Computed values

Compound & Space group & Case & lab value & Theory & Result \\
\hline
trigonal Co1 Cs1 P2 Se2 Zr3 & P3m1 & non-spin-polarized & - & r2SCAN & crystal density 5.97 g/cm³; E_coh 5.24 eV per atom; DOS at the Fermi level 0.157 per eV per atom \\
hexagonal Ba1 La2 O4 & P63mc & (10-10) surface plane & - & r²SCAN+rVV10 & surface energy per unit area 1.11 J m-2 \\
orthorhombic Ag1 F6 H4 N1 Zn2 & Pmn21 & - & - & HSE06 & computed E_gap 4.40 eV \\
monoclinic Hg1 Te4 Zn3 & Pm & - & - & HSE06 & computed E_gap 1.49 eV \\
rhombohedral O23 P6 Sb2 Te1 & R-3 & - & - & HSE06 & computed E_gap 3.09 eV \\
monoclinic Mo5 N9 Ta1 & Cm & (33-2) surface plane & - & r2SCAN & surface energy per unit area 2.04 J m-2 \\
monoclinic O4 Sb1 Sc1 & P2/c & - & - & r²SCAN+rVV10 & CBM effective mass 0.48 m0 \\
monoclinic Ag2 S1 Te2 & C2/m & - & - & r²SCAN+rVV10 & ΔH_f 0.01 eV per atom \\
LiZr2TaC2S2 & R-3m & - & - & r2SCAN & ΔH_f -1.34 eV per atom \\
triclinic Cr1 Mn2 O6 Sb1 & P-1 & - & Cr1 Mn2 O6 Sb1 (P21/c): ordered moment = 4.8 μB (for Mn, 2 K, neutron powder diffraction) & r²SCAN+U & maximum local moment m_max 4.18 μ_B; volume magnetization μ_0M 0.00 T; energy of the lowest non-ferromagnetic order relative to the ferromagnetic state -39 meV per magnetic atom \\
Pr3RhTe4 & Cc & (100) surface & - & r²SCAN+rVV10 & surface energy per unit area 0.83 J m-2 \\
Rb3Rh3Sn4O14 & P1 & - & - & r2SCAN & computed min. direct gap 2.12 eV \\